Formula & Space group & Theory & Result & expt. \\
\hline
rhombohedral LiPt$_{2}$AlO$_{6}$ & No. 146 & r²SCAN+rVV10 & volume 9.9 Å3/atom & - \\
rhombohedral NiPtO$_{2}$ & No. 166 & DFT-r2SCAN & largest local moment 1.12 μ_B; magnetic polarization J 0.29 T; abs(P(E$_{F}$)) 79 %; E(lowest non-FM order) − E(FM) 25 meV per magnetic atom & - \\
monoclinic Li$_{3}$MgNi$_{4}$O$_{8}$ & No. 10 & DFT-r2SCAN & volume 8.6 Å3/atom & - \\
tetragonal Hf$_{4}$CoP & No. 125 & DFT-r2SCAN & largest local moment 1.23 μ_B; magnetic polarization J 0.00 T; abs(P(E$_{F}$)) 0.0 %; E(lowest non-FM order) − E(FM) -100 meV per magnetic atom & - \\
orthorhombic CsMnF$_{4}$ & No. 51 & r²SCAN+U & formation energy from the elements -2.96 eV atom⁻¹ & - \\
orthorhombic RbAlCl$_{4}$ & No. 62 & r²SCAN+rVV10 & volume 29.1 Å3/atom & - \\
orthorhombic LiMnPO$_{4}$ & No. 33 & DFT-HSE06 & volume 12.7 Å3/atom & LiMnPO4 (Pnma): volume = 10.81 Å³/atom (diffraction) \\
marcasite RuP$_{2}$ & - & DFT-PBE & incompressibility 189 GPa & - \\